DFT results

Experiment gives C (P63/mmc) a volume of 5.66 Å³/atom (diffraction).
Q: What does PBEsol give for hexagonal diamond (C)?
A: The volume is 5.6 Å³/atom.

Task: estimate the PBEsol result for BaRaCaSeO₆ in No. 216.
Answer: static dielectric constant 16.4

Task: estimate the r2SCAN result for MgSnP₂O₈ in No. 12 (biaxial ε∥ = -0.5%, (100) plane).
Answer: longest distance from Mg to its first shell of neighbours 2.194 Å and strain normal to the (100) plane 0.316 %

Task: estimate the r2SCAN result for CsNaMg₂As₂ in No. 99.
Answer: hole mass (harmonic mean over directions) 0.633 m_e

Q: What does HSE06 give for ZrNi₂Cu in No. 123?
A: The computed band gap is 0.00 eV.

Q: What does PET-OMat-S+D3(BJ) (machine-learned potential) give for InAlP₂ in No. 160 (+3% equibiaxial strain in (112̄0), other strain components zero)?
A: The energy relative to the unstrained cell is 21.89 meV/atom and the mean in-plane stress, positive in tension is 4.814 GPa.

Q: What does HSE06 give for Ca₂MgAsSb in No. 36 (at 6 gigapascals)?
A: The computed band gap is 1.35 eV.

Task: estimate the PBEsol result for BaC₂N₂Se₂ in No. 15.
Answer: elastic Debye temperature 183.3 K

Task: estimate the r2SCAN result for Fe₃NiB₂ in No. 42.
Answer: volume 9.0 Å³/atom

Task: estimate the MACE-MPA-0 (machine-learned potential) result for Zr₆CO₂ in No. 162.
Answer: elastic constant C44 65.42 GPa, Poisson's ratio (Hill average) 0.318, longitudinal speed of sound in a polycrystal 6.191 km/s, transverse speed of sound in a polycrystal 3.197 km/s and elastic Debye temperature 418.8 K

Q: What does r2SCAN+D3(BJ) give for CClF₃ in No. 36 (at 2 gigapascals) (remark: without LO-TO splitting)?
A: The highest zone-center phonon is 1169 cm-1.

Task: estimate the mBEEF result for TaCoSi in No. 63.
Answer: density of states within about 0.2 eV of the Fermi level 0.533 states/eV per atom

Task: estimate the r2SCAN result for K₂InH₅ in No. 123.
Answer: density 2.313 g/cm³, mean distance to the nearest neighbour 2.173 Å, lattice constant a 6.031 Å, lattice constant c 3.908 Å and mean distance from the In site to its 6 nearest neighbours 1.935 Å

Q: What does PBEsol give for AgRh₄Ti₅ in No. 123?
A: The density of states within about 0.2 eV of the Fermi level is 1.220 states/eV per atom, the shear modulus (Hill average) is 52.85 GPa, the Young's modulus (Hill average) is 144.6 GPa, the elastic constant C11 is 261.6 GPa, the elastic constant C12 is 131.7 GPa and the elastic constant C13 is 154.7 GPa.

Task: estimate the r2SCAN result for CoNiAgIr in No. 25 (remark: without LO-TO splitting).
Answer: highest zone-center phonon 244 cm-1

Q: What does rSCAN give for CrB-type YGe in No. 63?
A: The volume is 22.7 Å³/atom.

Q: What does PBEsol give for MgCdZnTeSe₂ in No. 6?
A: The formation energy is -0.69 eV/atom.

Task: estimate the PET-OMAD-S+D3(BJ) (machine-learned potential) result for MgCaTe₂ in No. 123.
Answer: shear modulus (Hill average) 30.95 GPa, Young's modulus (Hill average) 75.35 GPa, elastic constant C11 84.93 GPa, elastic constant C12 37.83 GPa, elastic constant C13 10.76 GPa and elastic constant C33 111.5 GPa

Task: estimate the PBEsol result for BaSrWMoO₈ in No. 82.
Answer: static dielectric constant 9.9

Q: What does r2SCAN give for Tl2HSBr in P21/m (+2% uniaxial strain along [100])?
A: The lattice constant a is 6.744 Å, the lattice constant b is 4.628 Å, the lattice constant c is 9.436 Å, the density is 6.318 g/cm³, the mean distance to the nearest neighbour is 2.397 Å and the shortest distance from Tl to its first shell of neighbours is 3.087 Å.

Task: estimate the HSE06 result for TiPd₂ in No. 139 (uniaxially strained by +3% along [100]).
Answer: lowest optical phonon at the zone centre (negative if imaginary) 134.8 cm⁻¹

Q: What does r2SCAN give for Sc₆Sn₂SiTe₃ in No. 12 (at 0.5 gigapascals)?
A: The volume is 24.7 Å³/atom.

Task: estimate the PET-OMat-S (machine-learned potential) result for ReFe₂Ni in No. 123 (at 2.5 gigapascals) (remark: doubtful: it relaxed to a cell whose proportions differ from the given one's by over 8%).
Answer: volume 11.5 Å³/atom

Task: estimate the M06-SX result for MgCuSi in No. 129.
Answer: density of states within about 0.2 eV of the Fermi level 0.216 states/eV per atom